PBE+D3(BJ) predicts that a two-dimensional structure of ZnSnSe2 in #160 (1 layer) has an energy of cleavage of 0.35 J m-2.

Experimentally, LaSbTe (P4/nmm) has a = 4.44 Å. DFT (PBEsol) predicts that LaSbTe in #129 has a lattice parameter a of 4.362 angstrom and a cell parameter along the c axis of 9.478 angstrom.

SevenNet-0 (machine-learned potential) predicts that a (010)-oriented surface of Ni2PI in #8 (5.6 Å film) has a surface energy σ of 0.56 J m-2.

As measured, NaFeF3 (Cmcm) has a volume of 11.95 Å³/atom (300 K, diffraction). PET-OMat-S (machine-learned potential) gives NaFeF3 in Cmcm an atomic volume of 12.4 Å3/atom.

DFT-LDA predicts that NbLiS3 in #161 (remark: doubtful: it includes the strain energy of another functional's geometry) has a formation energy from the elements of -1.11 eV/atom.

DFT (PBEsol) predicts that Al2CuRu in #65 has a lattice parameter a of 5.717 angstrom, a lattice constant b of 24.04 angstrom and a cell parameter along the c axis of 3.037 angstrom.

vdW-DF2 predicts that ordered AlP0.875As0.125 in #160 has a calculated largest E_g near the Fermi energy of 1.557 eV and a calculated HOMO-LUMO gap of 1.557 eV.

DFT (PBEsol) gives a (010)-oriented surface of CdP4 in #14 (7.7 Å film) (remark: doubtful: the cells may differ in a second way, such as a distortion that only some of them made, so their differences needn't come from the stated change) an E_vac − E_CBM of 4.41 eV.

In experiments on Sb2Se3 (Pnma), the electron affinity is 4.15 eV. DFT-LDA predicts that a two-dimensional structure of Sb2Se3 in #62 (4 layers) has an E_vac − E_CBM of 4.48 eV.

HSE06 hybrid DFT gives a (11-20)-oriented surface of ordered ZnS0.5Se0.5 in #160 (7.8 Å film) a calculated E_gap of 3.35 eV.

DFT (PBE) gives a neutral W vacancy in tetragonal WSi2 in I4/mmm (under -2.4% of biaxial strain in the (001) plane, 27-atom cell) a density of states within about 0.4 eV of the Fermi energy of 0.176 states/eV per atom.

DFT (PBE) gives nickel-site zinc in fluorite-type NiSi2 (6.25% Zn) a lattice parameter a of 5.474 angstrom, an average nearest-neighbor distance at the 8-coordinate dopant site of 2.481 angstrom and a volume change per atom of 1.714 %.